Crystal	Space group	System	Method	Remark	Result	experiment
monoclinic YScN₂	P2/m	-	PET-MAD-S 1.6+D3(BJ) (machine-learned potential)	-	ΔE relative to the C2/m configuration 34.65 meV per atom	-
hexagonal AlBNP	P-6m2	lattice parameters set to AlBNAs values	vdW-DF-C09	-	lowest zone-center optical phonon frequency (negative if imaginary) 48.85 cm⁻¹	-
MnGe3Te4	Cmmm	-	MACE-MPA-0 (machine-learned potential)	-	Voigt–Reuss–Hill shear modulus 28.89 GPa; Hill-averaged Young's modulus 72.86 GPa	-
LaCo2GeSi	I4mm	-	PBE	-	atomic volume 16.7 Å³/atom	-
MnP-type CrP	Pnma	-3% biaxial strain in the (100) plane	PET-OMat-S (machine-learned potential)	-	ΔE vs. the undeformed cell 22.97 meV per atom; mean in-plane stress σ∥ (positive = tensile) -10.53 GPa	-
cubic TiPdAgAl	F-43m	lattice parameters set to TiPdAgGa values	SCAN	-	average DOS within approximately ±0.2 eV of the Fermi level 0.493 states/eV per atom; mean Fermi velocity ⟨vF⟩ 2.525 10⁵ m/s	-
monoclinic Zr₄Hf₃N₇	C2/m	+3% biaxial strain in (001), no Poisson relaxation	r2SCAN	-	avg. NN distance rNN 2.287 angstrom; minimum first-shell distance around Hf 2.250 angstrom; distance from Hf to its farthest first-shell neighbor 2.320 angstrom	-
WMo3O12	Pm	+2.4% uniaxial strain along [100]	HSE06@PBE	-	calculated bandgap 3.42 eV	-
rhombohedral ordered In₀.₅GaAl₀.₅O₃	R3	-	SevenNet-0 (machine-learned potential)	-	atomic volume 10.4 Å³/atom	-
2H-WSe₂	-	-	optB88-vdW	-	atomic volume 21.3 Å³/atom	volume 20.15 Å³/atom (diffraction)
trigonal Mn₆O	P-31m	-	PBEsol	-	lattice parameter a 4.497 angstrom; lattice parameter c 3.923 angstrom; theoretical density 8.351 g/cm3; avg. NN distance rNN 1.923 angstrom; minimum first-shell distance around O 1.923 angstrom; distance from O to its farthest first-shell neighbor 1.923 angstrom	-
trigonal Ge₂InGaTe₅	P3m1	(0001) plane strained biaxially by -2%	rev-vdW-DF2	doubtful: the k-mesh, or the interpolation on it, may be too coarse	average DOS within approximately ±0.2 eV of the Fermi level 0.416 states/eV per atom	-
Hg4SSe2Te	P3m1	-	SevenNet-0 (machine-learned potential)	-	C44 7.45 GPa; ν_VRH 0.408; vL (polycrystal) 2.596 km s⁻¹; polycrystalline shear wave velocity 1.022 km s⁻¹; elastic Debye temperature θD 109.3 K	-
cubic ReNi₂Si	Fm-3m	-	SevenNet-l3i5 (machine-learned potential)	without LO-TO splitting	highest Γ-point phonon frequency 175 cm⁻¹	-
monoclinic NbV₃Si₃Ge	Pm	-	r2SCAN	doubtful: it includes the strain energy of another functional's geometry	E_form -0.26 eV per atom	-
tetragonal Y₂RhZn	P4/mmm	(001) plane strained biaxially by +3%	PBE	-	calculated bandgap 0.00 eV	-
trigonal MgIn₂HfO₆	P-3m1	+1.5% [11-20] uniaxial strain	PBEsol	-	me* 0.30 m_e	-
tetragonal TaSbO₅	I4mm	-	PBEsol	-	theoretical density 4.890 g/cm3; avg. NN distance rNN 1.902 angstrom; lattice parameter a 5.298 angstrom; lattice parameter c 9.260 angstrom; mean bond length between the Sb site and its 5 nearest neighbours 1.922 angstrom	-
rhombohedral ScInO₃	R32	+2% biaxial strain in (0001), no Poisson relaxation	PBE	doubtful	reciprocal of the direction-averaged inverse hole effective mass 1.586 m_e	-
orthorhombic ordered Nb₀.₅Ta₀.₅VSi₂	Pmmm	pressurized to 16 GPa	WC	-	calculated bandgap 0.00 eV	-
rhombohedral LaRu₂BiO₆	R32	-	PBEsol	-	magnetic moment 0.20 μ_B/atom	-
Al3AsSb2	I-4m2	-	PET-OMat-S (machine-learned potential)	-	lowest zone-center optical phonon frequency (negative if imaginary) 63.74 cm⁻¹	-
monoclinic Si₈C₇Ge	Pm	-2.4% [001] uniaxial strain	PET-OMAD-S (machine-learned potential)	-	atomic volume 11.2 Å³/atom	-
monoclinic ordered Cd₀.₇₅Hg₀.₂₅O	C2/m	-	PBE	-	E_form -0.79 eV per atom	-